Simulation summary

At the TASK level, Ga3Al2N2As3 (Cm) (remark: doubtful: the gap is so narrow that the bands may be crossed or inverted) shows a theoretical smallest valence-to-conduction band gap at the same k-point of 0.026 eV.
According to PBEsol, cubic LiLuNiGe (No. 216) has a theoretical smallest valence-to-conduction band gap at the same k-point of 1.058 eV.
At the HSEsol level, trigonal Zn<sub>3</sub>STe<sub>2</sub> (No. 156) (-0.5% uniaxial strain along [1-100]) shows a theoretical smallest valence-to-conduction band gap at the same k-point of 1.075 eV.
At the rVV10 level, IrTeBr (C2/m) shows a theoretical smallest valence-to-conduction band gap at the same k-point of 0.551 eV.
Measurements on BaSi2 (Pnma) find a smallest direct gap of 1.39 eV (film, 500 nm, 295 K, direct absorption edge from photocurrent spectrum). At the HSE06 level, orthorhombic BaSi2 (Pnma) (+1.2% biaxial strain in the (100) plane) shows a theoretical smallest valence-to-conduction band gap at the same k-point of 1.420 eV.
At the SOGGA11-X level, monoclinic InAl<sub>4</sub>AsPSb<sub>3</sub> (No. 8) shows a theoretical smallest valence-to-conduction band gap at the same k-point of 3.132 eV.
According to HSE06, monoclinic CsRb<sub>3</sub>Mg<sub>2</sub>Sn<sub>2</sub> (No. 6) has a theoretical smallest valence-to-conduction band gap at the same k-point of 0.766 eV.
Experimentally, unstrained Pb4Ga4GeS12 (tetragonal, P-421c) has a band gap of 2.35 eV (approximate). According to PBEsol, tetragonal Pb<sub>4</sub>Ga<sub>4</sub>GeS<sub>12</sub> (No. 114) (+1.2% biaxial strain in the (001) plane) has a theoretical smallest valence-to-conduction band gap at the same k-point of 2.249 eV.
At the HSE06 level, rhombohedral Cu<sub>3</sub>AuS<sub>2</sub> (No. 155) (+4.5% uniaxial strain along [0001]) shows a theoretical smallest valence-to-conduction band gap at the same k-point of 1.929 eV.
According to PBEsol, trigonal Sn<sub>2</sub>BO<sub>3</sub>Br (No. 150) (on the lattice of Pb2BO3Br) has a theoretical smallest valence-to-conduction band gap at the same k-point of 2.777 eV.
In experiments on unstrained Xe (Fm-3m), the band gap is 9.3 eV (exciton series limit in absorption and reflection). At the HSE06+D3 level, hexagonal xenon (Xe) (No. 194) (-2.4% biaxial strain in the (0001) plane) shows a theoretical smallest valence-to-conduction band gap at the same k-point of 7.360 eV, an elastic strain energy of 1.263 meV atom⁻¹ and an average of the two in-plane principal stresses (tension taken as positive) of -0.109 GPa.
At the M08-SO level, tetragonal carbon diselenide (CSe<sub>2</sub>) (No. 136) shows a theoretical smallest valence-to-conduction band gap at the same k-point of 5.179 eV.
According to DD-PBE0, orthorhombic selenium(IV) oxide (SeO<sub>2</sub>) (No. 41) has a theoretical smallest valence-to-conduction band gap at the same k-point of 3.998 eV.
When ZrTiO4 (alloy, Pbcn) is measured, the band gap is 3.65 eV (diffuse reflectance at room temperature). According to RS-DDH, tetragonal zirconium titanate (ZrTiO<sub>4</sub>) (No. 113) has a theoretical smallest valence-to-conduction band gap at the same k-point of 3.995 eV.
At the TPSSh level, trigonal La<sub>2</sub>GeBr<sub>2</sub> (No. 164) shows a theoretical smallest valence-to-conduction band gap at the same k-point of 0.831 eV.
Experimentally, unstrained GeSe2 (P21/c) has a band gap of 2.5 eV (crystalline). According to r2SCAN, tetragonal germanium diselenide (GeSe<sub>2</sub>) (No. 122) (-1.5% biaxial strain in the (110) plane) has a theoretical smallest valence-to-conduction band gap at the same k-point of 2.259 eV.
According to r2SCAN, Sr2UP2O10 (C2/m, No. 12) has a theoretical smallest valence-to-conduction band gap at the same k-point of 2.520 eV.
At the PBEsol level, monoclinic CsKTi<sub>2</sub>O<sub>12</sub>I<sub>2</sub> (No. 5) shows a theoretical smallest valence-to-conduction band gap at the same k-point of 1.906 eV.
In experiments on C2HgN2O2 (Cmce), the optical gap is 4.4 eV (optical measurement). At the rev-vdW-DF2 level, orthorhombic C<sub>2</sub>HgN<sub>2</sub>O<sub>2</sub> (No. 64) shows a theoretical smallest valence-to-conduction band gap at the same k-point of 3.614 eV.
At the M06-SX level, Mg2PbSnS4 (P2/m) shows a theoretical smallest valence-to-conduction band gap at the same k-point of 1.806 eV.
Measurements on MoO3 (orthorhombic alpha-MoO3, Pnma) find a smallest direct gap of 3.2 eV (nanostructure, diffuse reflectance spectroscopy). According to HSE06, orthorhombic molybdenum(VI) oxide (MoO<sub>3</sub>) (No. 63) (+1.6% biaxial strain in the (100) plane, other dimensions held) has a theoretical smallest valence-to-conduction band gap at the same k-point of 1.908 eV.
According to LDA, monoclinic C<sub>2</sub>H<sub>8</sub>N<sub>6</sub>NiS<sub>2</sub> (No. 14) (at 1 GPa) has a theoretical smallest valence-to-conduction band gap at the same k-point of 1.453 eV.
At the evGW0@r²SCAN level, Ga2Si2O7 (C2/m) shows a theoretical smallest valence-to-conduction band gap at the same k-point of 6.768 eV.
At the SOGGA level, tetragonal MgAg<sub>2</sub>SnS<sub>4</sub> (No. 111) shows a theoretical smallest valence-to-conduction band gap at the same k-point of 0.446 eV.
At the PBEsol0 level, trigonal Ga<sub>4</sub>Al<sub>2</sub>PSb<sub>5</sub> (No. 156) shows a theoretical smallest valence-to-conduction band gap at the same k-point of 1.098 eV.
According to evGW@r²SCAN, orthorhombic Cd<sub>4</sub>Zn<sub>4</sub>Se<sub>7</sub>Te (No. 25) (+4.5% shear strain between [001] and [100]) has a theoretical smallest valence-to-conduction band gap at the same k-point of 1.602 eV.
According to r2SCAN, YNaPb2S4 (P2/m) has a theoretical smallest valence-to-conduction band gap at the same k-point of 1.633 eV.
According to HSE06, Cs3AlF6 (Fm-3m) has a theoretical smallest valence-to-conduction band gap at the same k-point of 8.449 eV.
According to LMBJ, In2HfZrF10 (Cm) (on the lattice of In2ZrTiF10) has a theoretical smallest valence-to-conduction band gap at the same k-point of 2.746 eV.
At the HSE06+D3 level, rhombohedral SnBiSe<sub>3</sub> (No. 148) (-0.8% biaxial strain in the (0001) plane) shows a theoretical smallest valence-to-conduction band gap at the same k-point of 0.706 eV, an elastic strain energy of 0.988 meV atom⁻¹ and an average of the two in-plane principal stresses (tension taken as positive) of -0.661 GPa.
According to r²SCAN+D3(BJ), Ga5BP4Sb2 (Pmm2) (remark: doubtful: the gap is so narrow that the bands may be crossed or inverted) has a theoretical smallest valence-to-conduction band gap at the same k-point of 0.191 eV.
At the SCAN0 level, Sc6WO12 (R-3) (-2% uniaxial strain along [1-100]) shows a theoretical smallest valence-to-conduction band gap at the same k-point of 5.857 eV.